Simulation summary

- In₂Sc₃N₅ in Immm, +3% biaxial strain in the (100) plane: r²SCAN+SOC volume 12.4 Å³/atom
- SnSc₂CdO₆ in R3: TASK calculated band gap 4.23 eV
- AuLa₃O₆ in P2/m: vdW-DF2 energy of formation -3.11 eV/atom
- PbGeAl₂F₁₀ in C2: PBEsol+D3(BJ) calculated smallest direct gap 4.797 eV
- WSeTe in P6̄m2: rev-vdW-DF2 volume 22.9 Å³/atom
- FeCs₃Se₄ in I4/mmm: HSE (remark: not the ground state; doubtful: two programs disagree under PBEsol) largest spin moment on one atom 3.415 μB
- Co₈WTiTa₂ in P4̄m2, at 8 GPa: GGA-PBEsol net moment 0.11 μB/atom
- SnAlIrCa in Cmc2₁, at 2 GPa: GGA-PBEsol volume 19.8 Å³/atom
- NiRh₄Sr₂Sb₃ in P4̄m2: MACE-MPA-0 (machine-learned potential) energy of formation -0.60 eV/atom
- CrCsP₂S₇ in C2: HISS largest spin moment on one atom 2.977 μB
- Sc₂S in P6₃mc: r²SCAN density of states within about 0.2 eV of the Fermi level 0.911 states/eV per atom
- W3CrB4 in Imm2, -1.5% uniaxial strain along [100]: MACE-MPA-0 (machine-learned potential) volume 9.9 Å³/atom
- V2PdLi in P4/mmm: RPA@r²SCAN energy of formation 0.07 eV/atom
- Pd₅Ni₅Ta₂ in Pmmm, -2% uniaxial strain along [010]: GGA-PBEsol volume 13.2 Å³/atom
- Ta₂NiSe₆ in C2/m, at 2 GPa: r²SCAN+rVV10 lattice constant a 12.22 Å, lattice constant b 3.368 Å, lattice constant c 10.20 Å, density 7.931 g/cm³, mean distance to the nearest neighbour 2.438 Å, shortest distance from Ni to its first shell of neighbours 2.301 Å
- RhPdAs in P-62m, +2% uniaxial strain along [0001], other dimensions held: r²SCAN-L calculated band gap 0.00 eV
- SnBaF₆ in Fm3̄m, -1.6% biaxial strain in the (111) plane: r²SCAN energy relative to the unstrained cell 1.008 meV/atom, mean in-plane stress, positive in tension -0.308 GPa
- BaNb2O6 in Pmma: LDA calculated smallest direct gap 2.442 eV; vs experiment: BaNb2O6 (C2221): band gap 3.77 eV (powder, diffuse reflectance)
- Heusler AlCo₂Nb: AM05+SOC density of states within about 0.2 eV of the Fermi level 0.476 states/eV per atom, largest spin moment on one atom 0.981 μB, largest orbital moment on one atom, in size 0.036 μB; vs experiment: ordered moment 0.67 μB (for Co)
- CdMoNbC in P3̄m1: HSE (remark: doubtful: it includes the strain energy of another functional's geometry) energy of formation -0.20 eV/atom
- MgSb2O6 in C2/m: GGA-PBEsol median energy of the optical transitions 8.051 eV
- FeOsBaO₆ in P3̄1m: r²SCAN volume 14.4 Å³/atom
- Pd₂Si₅GeP₄ in P1, -3% uniaxial strain along [010]: HSE longest distance from Si to its first shell of neighbours 2.457 Å, mean transverse strain 0.851 %
- NiCo₂Fe₃Mn₆ in Cm: HSE density of states within about 0.4 eV of the Fermi level 0.750 states/eV per atom
- LuLaO₃ in Pnma, -1.2% biaxial strain in the (100) plane: r²SCAN longest distance from O to its first shell of neighbours 2.522 Å, strain normal to the (100) plane 1.064 %
- Fe₄Mn in C2/m: MACE-MPA-0 (machine-learned potential) energy of formation 0.05 eV/atom
- ZnGaCuPt in F4̄3m: WC density of states within about 0.2 eV of the Fermi level 0.281 states/eV per atom, mean Fermi velocity 11.21 10⁵ m/s
- Pd₂Se in P6₃/mmc, on the lattice of Pd2Te: LDA calculated band gap 0.00 eV; vs experiment: unstrained Pd2Se (phase not stated): band gap 0 eV (a metal, no gap)
- GaCdAgTe₃ in Cm, Cm order with 57% unlike pairs: HSE calculated band gap 0.73 eV
- RbMgAuTe2 in Cmme: GGA-PBEsol volume 32.9 Å³/atom
- TiSb₃P in Pm, +1% uniaxial strain along [010]: LDA volume 22.9 Å³/atom
- AgCN in P6mm: rev-vdW-DF2 mean electron mass 0.36 m_e